Simulation summary

We ran GFN1-xTB (tight binding) on corundum-type Ga2O3 and found that its average volume per atom is 10.4 Å³/atom. Experiment gives Ga2O3 (C2/m) a volume of 10.44 Å³/atom (273 K, diffraction). When Mn1 O3 Sr1 (C2221) (under biaxial strain of -1.5% in the (001) plane) is calculated with PBEsol (remark: not the ground state), the distance from oxygen to the furthest atom in its first coordination sphere is 1.947 Å and the (001) out-of-plane strain is 0.810 %. We ran PBE on ordered Mg0.5Zn0.5Se (P3m1) (uniaxial strain ε = -1% along [1-100]) and found that its wavenumber of the lowest-lying optical phonon at the Brillouin zone centre (negative if imaginary) is 52.42 cm⁻¹, its average electronic part of the relative permittivity is 5.864 and its orientationally averaged refractive index in the long-wavelength limit is 2.422. When YScN2 (P3m1) (+1% uniaxial strain along [0001]) is calculated with PBE, the E_strain is 1.267 meV per atom and the uniaxial normal stress (compression negative) is 3.360 GPa. We ran HSE06@PBE on anatase-type ZrO2 (I41/amd) (under biaxial strain of +3% in the (001) plane) and found that its computed band-gap energy is 5.53 eV. In experiments on unstrained ZrO2 (P21/c), the band gap is 5.5 eV. We ran PBE on a two-dimensional structure of S2 Ta1 (-1% in-plane biaxial strain) and found that its workfunction is 5.90 eV. We ran PBEsol on fcc Fe (remark: not the ground state; doubtful) and found that its compression modulus is 299 GPa. Experimentally, it has a bulk modulus of 127 GPa (fcc, zero-pressure term of linear pressure fit, synchrotron X-ray diffraction). When Mn (Im-3m) (under 6 GPa) is calculated with PBEsol, the electronic DOS in a window of about ±0.2 eV centered on the Fermi energy is 1.963 states/eV per atom, the avg. Fermi velocity v_F is 3.026 10⁵ m/s, the spin polarisation in the vicinity of the Fermi level is 32.18 % and the max. atomic spin moment m_s is 0.592 μ_B. As measured, Mn (I-43m) at ambient pressure has an ordered moment of 1.7 μB (for Mn). We ran SevenNet-0 (machine-learned potential) on As1 Cu1 O6 Sr2 (Fm-3m) and found that its aggregate compressional wave velocity V_P is 5.697 km/s, its v_t (polycrystal) is 2.991 km/s and its Debye temperature Θ_D from the average sound velocity is 437.7 K. We ran PBE on Mn3 Ni3 Sn2 (Pm) (uniaxial strain ε = +1.2% along [100]) and found that its electronic DOS in a window of about ±0.2 eV centered on the Fermi energy is 0.728 states/eV per atom, its spin polarisation in the vicinity of the Fermi level is -3.31 %, its max. atomic spin moment m_s is 3.331 μ_B, its E_strain is 0.765 meV per atom and its uniaxial normal stress (compression negative) is 1.470 GPa. We ran PBEsol on ordered Sc0.5In0.5N (Cmmm) (remark: doubtful: it includes the strain energy of another functional's geometry) and found that its energy relative to the Amm2 ordering is 7.654 meV per atom. When In1 Li1 Se2 (P-4m2) is calculated with SevenNet-l3i5 (machine-learned potential), the average volume per atom is 27.1 Å³/atom. When In8Te2Se3S3 (P3m1) is calculated with PBE+D3(BJ) (remark: without LO-TO splitting), the highest optical phonon frequency at Γ is 255 cm⁻¹. When ordered Hf0.25Ti0.75O2 (P2) (under biaxial strain of +3% in the (001) plane) is calculated with PET-OMAD-S+D3(BJ) (machine-learned potential), the E_strain is 18.60 meV per atom and the mean in-plane stress σ_∥ (positive = tensile) is 9.079 GPa. When A15 Nb3Os (Pm-3n) is calculated with PBE, the unit-cell edge length a is 5.157 Å, the density is 11.35 g/cc, the average nearest-neighbor distance is 2.655 Å, the distance from osmium to the closest atom in its first coordination shell is 2.883 Å and the distance from osmium to the furthest atom in its first coordination sphere is 2.883 Å. Experimentally, Nb3Os (Pm-3n) has a = 5.14 Å (experimental value quoted from earlier compilations) and a density of 11.59 g/cm³. When Co2 Cu3 Ni1 (P4/mmm) is calculated with WC, the electronic DOS in a window of about ±0.2 eV centered on the Fermi energy is 1.099 states/eV per atom, the spin polarisation in the vicinity of the Fermi level is -61.19 % and the max. atomic spin moment m_s is 1.784 μ_B. We ran PBEsol+D3(BJ) on As1 Ca2 Rb2 Sb1 (P4mm) (under biaxial strain of +0.5% in the (001) plane) and found that its E_strain is 0.180 meV per atom and its mean in-plane stress σ_∥ (positive = tensile) is 0.192 GPa. We ran r2SCAN on a two-dimensional structure of Ga6 S1 Se2 Te3 (ε = +6% along the shortest lattice translation, zero transverse strain) and found that its E_strain is 24.04 meV per atom and its uniaxial stress (tension positive) is 3.629 N/m. When Ge2Sn2S3Se (Pm) (at 2 GPa) is calculated with PBEsol, the unit-cell edge length a is 6.735 Å, the b is 3.901 Å, the unit cell dimension c is 6.899 Å, the density is 5.414 g/cc, the average nearest-neighbor distance is 2.647 Å and the distance from sulfur to the closest atom in its first coordination shell is 2.527 Å. When beta1-NiZn is calculated with r2SCAN, the electronic DOS in a window of about ±0.2 eV centered on the Fermi energy is 0.301 states/eV per atom and the avg. Fermi velocity v_F is 7.275 10⁵ m/s. We ran PBEsol+D3 on a sheet of GaTe (+1% uniaxial strain in its plane, at right angles to a shortest lattice vector) and found that its m_e* is 0.27 m0. When In8 N7 P1 (Cm) is calculated with SevenNet-l3i5 (machine-learned potential), the Voigt–Reuss–Hill shear modulus is 40.17 GPa and the Young's modulus (Voigt–Reuss–Hill average) is 107.7 GPa. We ran optB88-vdW on Mo1 Se1 Te1 (R3m) (under biaxial strain of +3% in the (0001) plane) and found that its E_strain is 21.31 meV per atom and its mean in-plane stress σ_∥ (positive = tensile) is 4.546 GPa. When Pb3CdTe4 (Imma) (-0.8% biaxial strain in the (100) plane) is calculated with PBEsol, the computed band-gap energy is 0.00 eV. When ordered Zn0.5Cd0.5 (Fd-3m) is calculated with PBE (remark: without LO-TO splitting), the highest optical phonon frequency at Γ is 131 cm⁻¹. When Ga3 N1 P2 (Cmc21) (uniaxial strain ε = +1.6% along [001]) is calculated with PBEsol, the computed E_g^dir is 1.509 eV. We ran PBE on B1 Be2 F2 K1 O3 (R32) (uniaxial strain ε = +0.8% along [11-20]) and found that its computed E_g^dir is 6.284 eV. Experimentally, unstrained B1 Be2 F2 K1 O3 (R32) has an optical gap of 8.45 eV (UV absorption edge). We ran PBEsol on Ca2ZrTiO6 (P4/mmm) and found that its average volume per atom is 12.5 Å³/atom. We ran GW (G0W0@PBE) on cubic LaAlO3 (under 12 GPa) and found that its computed E_g^dir is 5.032 eV. In experiments on LaAlO3 (R-3c) at ambient pressure, the band gap is 5.6 eV (single crystal, optical measurement). When CaVAsO6 (Cm) is calculated with r2SCAN, the density is 3.384 g/cc, the average nearest-neighbor distance is 1.765 Å, the unit-cell edge length a is 10.35 Å, the b is 3.709 Å, the unit cell dimension c is 6.895 Å and the angle between the a and c axes of the conventional cell is 103.8 deg. When ordered W0.5Mo0.5 (C2/m) (uniaxial strain ε = +1% along [010]) is calculated with WC, the computed band-gap energy is 0.00 eV. When Cd1 Mg2 Te8 Zn5 (R3m) is calculated with LAK (remark: doubtful: it includes the strain energy of another functional's geometry), the formation energy is -0.68 eV atom⁻¹.